DFT results

According to DFT (r2SCAN), CaAu3In2 (space group #62) (no spin) has an atomic volume of 23.4 Å³/atom. According to hybrid DFT (HSE06), YIn(PO4)2 (space group #119) has an atomic volume of 11.5 Å³/atom. At the DFT (r2SCAN) level, Te2O5 (space group P21) shows an atomic volume of 14.2 Å³/atom. Experiment gives it a volume of 13.85 Å³/atom (diffraction). According to r2SCANh, Ag8Cd16Ga7AlS32 (space group #8) has an atomic volume of 23.4 Å³/atom. According to DFT (r2SCAN), Zr2Fe2Co15 (space group #166) has an atomic volume of 12.2 Å³/atom. According to hybrid DFT (HSE06), pyrochlore Y2Ti2O7 (space group Fd-3m) has an atomic volume of 11.6 Å³/atom. Experimentally, Y2Ti2O7 (Fd-3m) has a volume of 11.70 Å³/atom (293 K, diffraction). At the DFT (r2SCAN) level, Mg2CuAl (space group Cmcm) shows an atomic volume of 17.3 Å³/atom. At the DFT (r2SCAN) level, HfMoTc (space group #63) shows an atomic volume of 16.7 Å³/atom. According to revTPSS, Ta5Ga2Si (space group #140) has an atomic volume of 16.1 Å³/atom. According to DFT (r2SCAN), Ba3Ti2O7 (space group #139) has an atomic volume of 14.3 Å³/atom. At the DFT (r2SCAN) level, NiGe2 (space group Fm-3m) shows an atomic volume of 15.3 Å³/atom. According to B3LYP, Ag16Al8B8SeS31 (space group #1) has an atomic volume of 19.7 Å³/atom. At the DFT (r2SCAN) level, Be35CoSe36 (space group P1) shows an atomic volume of 18.2 Å³/atom. At the DFT (r2SCAN) level, Ti7W6O30 (space group #143) shows an atomic volume of 12.3 Å³/atom. According to optB88-vdW, SbTeSe4 (space group #10) has an atomic volume of 27.6 Å³/atom. According to r2SCAN+rVV10, Pd5HgSb (space group #123) has an atomic volume of 17.2 Å³/atom. At the DFT (r2SCAN) level, thortveitite-type Mg2As2O7 (space group C2/m) shows an atomic volume of 11.8 Å³/atom. When it is measured, the volume is 11.77 Å³/atom (diffraction). At the DFT (r2SCAN) level, Sr3Sc2O5Br2 (space group #139) shows an atomic volume of 17.9 Å³/atom. According to DFT (r2SCAN), TaRu6Ga5 (space group Cmmm) has an atomic volume of 13.8 Å³/atom. At the r2SCAN+rVV10 level, CrZn16Sn15Sb16As16 (space group P1) shows an atomic volume of 27.6 Å³/atom. According to DFT (r2SCAN), Y3Fe2Ge7 (space group #65) has an atomic volume of 18.6 Å³/atom. According to DFT (r2SCAN), Hf2ZnAl3 (space group #194) has an atomic volume of 16.8 Å³/atom. At the r2SCAN+rVV10 level, Zn2In2S5 (space group #160) shows an atomic volume of 21.8 Å³/atom. Experiment gives it a volume of 22.00 Å³/atom (diffraction). According to r2SCAN+U, Cu8Al15SbO32 (space group #12) has an atomic volume of 9.6 Å³/atom.